With GGA-PBEsol, we obtain for monoclinic barium carbonate (100) [C2/m] (6.7 Å film) a surface energy of 0.34 J m-2.

Calculations on the (100) surface of Si2CN4 [Aea2] (5.5 Å film) with DFT-LDA (remark: doubtful: it includes the strain energy of another functional's geometry) yield a surface energy of 1.53 J m-2.

Calculations on monoclinic In2GaAlN4 [Pm] with PW91 (remark: doubtful: it includes the strain energy of another functional's geometry) yield a mixing energy relative to Ga3AlN4 and In3AlN4 in the Pm structure of -1.270 meV/atom.

Calculations on hexagonal ZrMoN2 (11-20) [P-6m2] (4.5 Å film) with GGA-PBE (remark: doubtful: it includes the strain energy of another functional's geometry) yield a surface energy of 1.86 J m-2.

Calculations on trigonal InGaS2 [P-3m1] with HSE06@PBE yield a calculated min. direct gap of 1.886 eV.

With GGA-PBE, we obtain for a (111)-cut slab of Ni3Pd (about 8 Å thick, with Co for the outermost Ni) a calculated bandgap of 0.00 eV.

Calculations on a neutral Al vacancy (V_Al) in rhombohedral lanthanum aluminum oxide (40-atom cell) with r²SCAN yield a calculated largest energy gap near the Fermi level of 4.452 eV and a calculated gap between the highest occupied and lowest unoccupied levels of 0.000 eV. Measurements on undoped LaAlO3 (R-3c) find a band gap of 5.6 eV (single crystal, optical measurement).

Calculations on a neutral In vacancy (V_In) in CuAu-ordered InGaSb2 (32-atom cell) with HSE03 yield a calculated gap between the highest occupied and lowest unoccupied levels of 0.000 eV, a total magnetization of the cell of 3 μB and a largest on-site spin moment of 0.195 μB.

Calculations on cubic tantalum monocarbide (110) [F-43m] (6.8 Å film) with DFT-LDA yield a CBM depth below vacuum of 4.39 eV.

Calculations on hexagonal gallium(III) nitride (10-10) (5.5 Å film) with GGA-PBE yield a CBM depth below vacuum of 3.74 eV. When the (10-10) surface of GaN (P63mc) is measured, the electron affinity is 4.06 eV ((10-10) face, scanning tunnelling spectroscopy in vacuum).

With r2SCAN+D3(BJ), we obtain for a free-standing 2D crystal of rhombohedral BiSbSeTe2 [R3m] (3 layers) (remark: doubtful) an ionization potential of 5.61 eV.

Calculations on spinel Tm2CdS4 with DFT-LDA yield a formation energy of -1.55 eV atom⁻¹.

Calculations on monoclinic InSbY3Al3N8 [Pm] with r²SCAN (remark: doubtful: it includes the strain energy of another functional's geometry) yield a mixing energy relative to In2Y3Al3N8 and Sb2Y3Al3N8 in the Pm structure of -12.36 meV/atom.

With r²SCAN, we obtain for monoclinic BaSr3Mg2P3Cl3 [Cm] a directional harmonic mean hole mass ⟨1/m_h*⟩⁻¹ of 1.157 m₀.

With r²SCAN, we obtain for willemite-II trisilicon tetranitride a calculated largest energy gap near the Fermi level of 4.652 eV and a calculated gap between the highest occupied and lowest unoccupied levels of 4.652 eV. When Si3N4 (amorphous) is measured, the band gap is 5.0 eV (stoichiometric).

Calculations on an Ag atom occupying a Ni lattice site (Ag_Ni) (site 2 of 3) in monoclinic Ni3PtSi4 [Pm] (1 in 12) with r²SCAN yield a substitution energy E_sub of 2.68 eV.

With BLYP, we obtain for rhombohedral MgRuN2 (11-20) [R3m] (9.8 Å film) (remark: doubtful: it includes the strain energy of another functional's geometry) a surface energy of 0.36 J m-2.

With PET-MAD-S 1.6 (machine-learned potential), we obtain for the (10-11) surface of corundum-type In2O3 [R-3c] (6.9 Å film) a surface energy of 1.11 J m-2.

Calculations on orthorhombic calcium selenite (110) [Pnma] (5.2 Å film) with PET-MAD-S 1.6+D3(BJ) (machine-learned potential) yield a surface energy of 0.52 J m-2.

With GGA-PBE, we obtain for tetragonal RuIr [P4/mmm] a formation energy of -0.03 eV atom⁻¹.

Calculations on rhombohedral Al2PAs [R3m] with SevenNet-l3i5 (machine-learned potential) yield an atomic volume of 22.0 Å^3/atom.

Calculations on rhombohedral SnCdSSe [R3m] with rVV10 yield a calculated min. direct gap of 0.690 eV.

Calculations on the (311) surface of Ag [Fm-3m] (12.5 Å film) with RPBE+D3 (remark: doubtful: it includes the strain energy of another functional's geometry) yield a surface energy of 1.36 J m-2. Experiment gives Ag (Fm-3m) a mean surface energy of 1.14 J/m² (crystal-vapor).

With PET-OMAD-S (machine-learned potential), we obtain for a neutral As vacancy in In2SbAs [P-4m2] (32-atom cell, from the pure elements) a formation energy of 2.16 eV.